Simulation summary

Q: What does GGA-PBE give for Ag2La2Ti3O10 in I4/mmm?
A: The volume is 13 Å³/atom.
Measurements on it find a volume of 12.43 Å³/atom (diffraction).

Q: What does r²SCAN give for F6 Hg2 Re1 in No. 12?
A: The volume is 17 Å³/atom.

Task: estimate the r2SCAN+rVV10 result for AgV2Se4 in I41/amd.
Answer: volume 22 Å³/atom

Task: estimate the r²SCAN result for Eu1 Ir2 P2 in No. 154.
Answer: volume 18 Å³/atom

Q: What does r²SCAN give for LaMg3As3 in R-3?
A: The volume is 26 Å³/atom.

Task: estimate the r²SCAN result for Bi2 Ni1 Pd2 in No. 187.
Answer: volume 19 Å³/atom

Task: estimate the r²SCAN result for Bi1 F6 Ir1 in No. 148.
Answer: volume 12 Å³/atom

Task: estimate the r2SCAN0 result for sodium hexafluorozirconate in No. 149.
Answer: volume 14 Å³/atom
In the lab, Na2ZrF6 (P21/c) shows a volume of 13.34 Å³/atom (diffraction).

Q: What does r2SCAN+rVV10 give for Y3AsTe2Cl2 in Cmmm?
A: The volume is 30 Å³/atom.

Task: estimate the r2SCAN+rVV10 result for Cd1 Na1 O3 Y1 in No. 12.
Answer: volume 13 Å³/atom

Q: What does r²SCAN give for Gd1 La2 Ni6 in No. 164?
A: The volume is 16 Å³/atom.

Task: estimate the r²SCAN result for Ni2GaSi in Fm-3m (no spin).
Answer: volume 11 Å³/atom

Task: estimate the r2SCAN+rVV10 result for As3 Au2 Cu1 Sr3 in No. 63.
Answer: volume 24 Å³/atom

Task: estimate the r2SCAN+U result for Ca5 Ni2 O8 in No. 71.
Answer: volume 13 Å³/atom

Q: What does r2SCAN+D4 give for Cl8 N2 O4 S5 in No. 1?
A: The volume is 22 Å³/atom.

Q: What does r²SCAN give for Ga8 Li1 Mn4 in No. 139?
A: The volume is 15 Å³/atom.

Task: estimate the r2SCAN+U result for Ba3 K4 O15 V4 in No. 166.
Answer: volume 19 Å³/atom

Q: What does r2SCAN+U give for Na1 O4 V2 in No. 25?
A: The volume is 12 Å³/atom.
When Na1 O4 V2 (C2/c) is measured, the volume is 11.58 Å³/atom (293 K, diffraction).

Q: What does r²SCAN give for LaCrOTe in P4/nmm?
A: The volume is 22 Å³/atom.

Task: estimate the r²SCAN result for Li2Ag2O3 in P-1.
Answer: volume 12 Å³/atom

Q: What does r2SCAN+rVV10 give for I2 Pd1 Rh1 Te2 in No. 12?
A: The volume is 29 Å³/atom.

Task: estimate the r2SCAN+U result for nickel chromate in No. 63.
Answer: volume 12 Å³/atom
Experimentally, NiCrO4 (Cmcm) has a volume of 11.57 Å³/atom (diffraction).

Task: estimate the r²SCAN result for Co3 Nb1 Pt4 in No. 123.
Answer: volume 14 Å³/atom

Task: estimate the r2SCAN+rVV10 result for Ag1 Mn3 Rb1 Se4 in No. 35.
Answer: volume 28 Å³/atom

Q: What does r2SCAN+rVV10 give for NaFeVO4 in I-4?
A: The volume is 14 Å³/atom.

Task: estimate the r2SCAN+U result for Cr1 F6 K1 Ni1 in No. 99.
Answer: volume 14 Å³/atom

Task: estimate the r²SCAN result for Al4 Sc1 Ta1 in No. 216.
Answer: volume 17 Å³/atom

Task: estimate the r2SCAN+rVV10 result for Cl1 La2 Ru2 in No. 187.
Answer: volume 26 Å³/atom

Q: What does r2SCAN+U give for MnMoO4 in I41/a?
A: The volume is 11 Å³/atom.
As measured, MnMoO4 (C2/m) has a volume of 14.23 Å³/atom (diffraction).

Task: estimate the r²SCAN result for As1 Ce1 Rh1 in No. 187.
Answer: volume 20 Å³/atom
Experimentally, As1 Ce1 Rh1 (Pnma) has a volume of 19.92 Å³/atom (diffraction).

Task: estimate the r²SCAN result for Ir2 Np1 in No. 227.
Answer: volume 18 Å³/atom
In experiments on Ir2 Np1 (Fd-3m), the volume is 17.64 Å³/atom (diffraction).

Q: What does r2SCAN+U give for Cs1 Fe1 O4 Si1 in No. 216?
A: The volume is 19 Å³/atom.